ordered Ge0.5Si2.5N4 (Pm) (-2.4% biaxial strain in the (010) plane) was studied in LDA, where its average volume per atom equals 10 A^3/atom.

zinc-blende BP was studied in PBE+D3, where its average volume per atom equals 12 A^3/atom. In experiments on BP (F-43m), the volume is 11.77 Å³/atom (diffraction).

Li2NbBiO6 (R-3) (-3% biaxial strain in the (11-20) plane) was studied in GGA-PBEsol, where its average volume per atom equals 11 A^3/atom.

ordered Zn0.5Hg0.5Te (P4/mmm) was studied in PET-OMat-S (machine-learned potential), where its average volume per atom equals 27 A^3/atom.

Within GGA-PBEsol, GaAlNAs (P3m1) is found to have an average volume per atom of 16 A^3/atom.

Within MACE-MPA-0 (machine-learned potential), ordered Sn0.4Si0.6C (R3m) (+3% biaxial strain in the (10-10) plane) is found to have an average volume per atom of 13 A^3/atom.

Within PW91, 3C-SiC (at 2.5 GPa) is found to have an average volume per atom of 10 A^3/atom. Experiment gives SiC (F-43m) at ambient pressure a volume of 10.35 Å³/atom (diffraction).

Within GGA-PBEsol, A15 V3Si is found to have an average volume per atom of 13 A^3/atom. In experiments on it, the volume is 13.24 Å³/atom (diffraction).